CeRhGe (Pnma): theory against experiment

Volume: calculated: r2SCAN 19.5 Å³/atom | lab: 19.69 Å³/atom (diffraction)